Crystal	Space group	System	observed	Functional	Remark	Result
Ag2TlAsS4	I222	(010) surface, 13.6 Å film	-	r2SCAN	doubtful: the cells may differ in a second way, such as a distortion that only some of them made, so their differences needn't come from the stated change	electron affinity 4.2 eV
HfZrCN	P3m1, trigonal	Zr<sub>Hf</sub><sup>0</sup> (site 1 of 3), 36-atom cell	-	optB88-vdW	-	density of states within about 0.4 eV of the Fermi level 0.228 states/eV per atom
BaSrSH2	C2/m	-	-	PBEsol	-	hole mass (harmonic mean over directions) 0.580 m_e; shear modulus (Hill average) 23.59 GPa; Young's modulus (Hill average) 59.24 GPa; highest zone-centre vibration of the computed cell 839.3 cm⁻¹; energy of mixing from Ba2SH2 and Sr2SH2 in the P-3m1 structure 10.79 meV/atom; Poisson's ratio (Hill average) 0.256
Ti5Sn3	P63/mcm	Mn substituting for Sn, 1 in 12	-	r2SCAN	-	density of states within about 0.4 eV of the Fermi level 0.839 states/eV per atom
Co<sub>2</sub>PtPdSi<sub>2</sub>	P4mm, tetragonal	Fe<sub>Co</sub>, 25% Fe	-	r2SCAN+rVV10	-	density of states within about 0.4 eV of the Fermi level 0.471 states/eV per atom; spin polarisation near the Fermi level -55.43 %; net spin moment of the cell 4.148 μB; largest spin moment on one atom 2.702 μB
In<sub>3</sub>GaTe<sub>4</sub>	-	atomically thin sheet	-	r2SCAN	-	formation energy -0.4 eV per atom
Sr<sub>2</sub>FeNbO<sub>6</sub>	P2<sub>1</sub>/c, monoclinic	Sr<sub>Nb</sub><sup>0</sup>, 40-atom cell, from the pure elements	-	r2SCAN	not the ground state; doubtful: it includes the strain energy of another functional's geometry	formation energy 6.7 eV
MnNiF6	R-3	Ti substituting for Mn, 1 in 4	-	r2SCAN	-	lattice constant a 4.945 Å; lattice constant c 13.22 Å; mean distance from the doped site to its 6 nearest neighbours 1.867 Å; change in volume per atom 2.233 %
K<sub>2</sub>NaBi (10-10)	P6<sub>3</sub>/mmc, hexagonal	14.8 Å film	-	r2SCAN	-	mean distance to the nearest neighbour 3.315 Å; distance between the film's outermost nuclei 13.72 Å; shortest distance between two atoms 3.045 Å
MgCu<sub>2</sub>In	P6<sub>3</sub>/mmc, hexagonal	Ag<sub>Cu</sub>, 1 in 12	-	optB88-vdW	-	density of states within about 0.4 eV of the Fermi level 0.285 states/eV per atom
orthorhombic TlCO2H(0 0 1)	Pnna, no. 52	5.8 Å thick	-	HISS+SOC	-	computed smallest direct gap 4.263 eV
CsRbHgTe	P4<sub>2</sub>22, tetragonal	-	-	PBEsol	-	volume 40 Å³ per atom
Co<sub>2</sub>Al<sub>5</sub>	P6<sub>3</sub>/mmc, hexagonal	Ru<sub>Al</sub> (next to 6 Al and 6 Co), 1 in 20	-	BLYP	-	density of states within about 0.4 eV of the Fermi level 0.479 states/eV per atom
MgHf<sub>4</sub>N<sub>5</sub> (110)	I4/m, tetragonal	10.0 Å film	-	HSE12s	-	work function 2.7 eV
Sc<sub>3</sub>FeIn<sub>3</sub>Ge<sub>2</sub>	P31m, trigonal	In<sub>Sc</sub><sup>0</sup>, 27-atom cell	-	r2SCAN	-	density of states within about 0.4 eV of the Fermi level 0.360 states/eV per atom
V<sub>8</sub>Ni (100)	I4/mmm, tetragonal	17.4 Å film	-	PBEsol	-	mean distance to the nearest neighbour 2.496 Å; distance between the film's outermost nuclei 15.85 Å; shortest distance between two atoms 2.399 Å
Ni<sub>2</sub>CuGe<sub>4</sub>	R-3m, rhombohedral	-	-	PBEsol	-	volume 15 Å³ per atom
Ti5InGa2	I4/mcm	neutral In vacancy, 32-atom cell, from the pure elements	-	PBEsol	-	formation energy 2.5 eV
TiCr2	Fd-3m	-	-	PBEsol	-	density of states within about 0.4 eV of the Fermi level 0.658 states/eV per atom
Hf<sub>2</sub>Ta<sub>3</sub> (001)	C2/m, monoclinic	14.5 Å film	-	r2SCAN	-	surface energy 2.3 J/m²
CaZrF<sub>6</sub>	Cmme, orthorhombic	Va<sub>Ca</sub><sup>0</sup>, 32-atom cell, from the pure elements	-	WC	doubtful: it includes the strain energy of another functional's geometry	formation energy 14.3 eV
MnNi<sub>5</sub>AlGa	Fmm2, orthorhombic	-	-	r2SCAN	-	computed band gap 0.0 eV
HfZr<sub>4</sub>TiN<sub>6</sub>	P4mm, tetragonal	Se<sub>N</sub> (site 6 of 6), 1 in 24	-	r2SCAN	doubtful	substitution energy 4.8 eV
HfPt<sub>7</sub>	C2/m, monoclinic	Va<sub>Hf</sub><sup>0</sup>, 32-atom cell	-	r2SCAN	-	mean outward shift of the defect site's first shell of neighbours -0.043 Å; largest shift of a host atom 0.060 Å
w-InN	-	-	formation enthalpy -4.6 kcal/mol (wurtzite, 298 K)	PET-OMat-S (machine-learned potential)	-	formation energy 0.0 eV per atom
GaAlP<sub>2</sub> (100)	C2/m, monoclinic	6.4 Å film	-	LDA	-	ionization energy 5.8 eV
Y<sub>4</sub>AlS<sub>3</sub>	Cmmm, orthorhombic	In<sub>Al</sub>, 1 in 4	-	HSE06	-	substitution energy 0.0 eV
eta-Mn<sub>3</sub>N<sub>2</sub>	-	substitutional vanadium impurity at the Mn site (5-fold site), 6.67% V	-	HSE06	not the ground state; doubtful	net spin moment of the cell 52.17 μB; largest spin moment on one atom 3.841 μB
Y<sub>4</sub>Zn<sub>3</sub>Al	Pmmm, orthorhombic	Ca<sub>Y</sub> (next to 2 Al and 6 Zn), 1 in 16	-	r2SCAN	-	substitution energy 0.4 eV
rhombohedral Sb2Se2Te	R-3m, no. 166	lutetium substitutional on antimony, 1 of 14 replaced	-	optB88-vdW	-	substitution energy -3.6 eV
ZrPd3	I4/mmm	neutral Zr-on-Pd antisite (site 2 of 2), 32-atom cell	-	LDA	-	density of states within about 0.4 eV of the Fermi level 0.456 states/eV per atom
D019 Fe<sub>3</sub>Ge	P6<sub>3</sub>/mmc, hexagonal	-	ordered moment 2 μB (hexagonal kagome, Mn3Sn type, for Fe)	PBEsol	-	density of states within about 0.2 eV of the Fermi level 0.715 states/eV per atom; spin polarisation near the Fermi level -26.52 %; largest spin moment on one atom 2.122 μB